First-principles data

[DFT-LDA] Cd3Zn2S4Te [Cm], Mn substituting for Zn (next to 1 S and 3 Te), 1 in 6: unit-cell parameter a = 6.975 Å, b-axis lattice constant = 4.026 Å, lattice constant c = 16.73 Å, average distance from the dopant site to its 4 nearest neighbors = 2.498 Å, relative change in volume per atom = 0.295 %
[DFT (PBE)] InSi2VO8 [I-4m2], neutral vacant Si site (Va(Si)) (site 1 of 2), 36-atom host supercell, chemical potentials taken from the elemental phases: formation enthalpy = 10.84 eV
[DFT (PBE)] L10 FeNi(1 0 1) surface [P4/mmm], 10.1 Å thick film: mean density of states in a window of roughly ±0.2 eV centred on E_F = 0.833 states/eV per atom, spin polarization near the Fermi level = -60.71 %, maximum atom-resolved spin moment = 2.845 μB
[BLYP] CdNa2Cl4(0 1 0) surface [Pbam], 17.7 Å thick film: electron affinity = 3.67 eV
[DFT (PBE)] Hf3SiO8(1 0 0) surface [Cmmm], 9.9 Å thick film: computed E_g^dir = 1.829 eV
[PET-OMat-S+D3(BJ) (machine-learned potential)] Bi2Te3 (bismuth telluride) [R-3m]: atomic volume = 33.8 A^3/atom [measured: volume 33.87 Å³/atom (diffraction)]
[DFT (PBE)] CuAu-type In0.5Ga0.5As, In-site Mg (MgIn), site fraction 1/8: energy of substitution = 0.01 eV
[DFT (PBE)] Pb6S5Se(1 0 0) surface [C2/m], 12.8 Å thick film: IP = 4.54 eV
[DFT (PBEsol)] ordered In0.4Al0.6Sb [R3m]: unit-cell parameter a = 4.454 Å, lattice constant c = 54.55 Å, crystallographic density D_x = 4.886 g/cc, ⟨d_NN⟩ = 2.692 Å, separation of the closest pair of atoms = 2.656 Å
[HSE06 hybrid DFT] FeAsS [P21/c], (010) surface, 14.0 Å film (remark: doubtful: the step to a band edge, which was taken from another method's bands, may not hold here): computed band gap = 0.74 eV [measured: bulk FeAsS (P21/c): band gap 0.78 eV]
[DFT (PBEsol)] In3GaP4 [P-43m], neutral He interstitial, 32-atom cell, from the pure elements: formation enthalpy = 0.64 eV
[PBE+D3(BJ)] ordered Cd0.5Zn0.5O(11-20) surface [R3m], 6.9 Å thick film: IP = 5.80 eV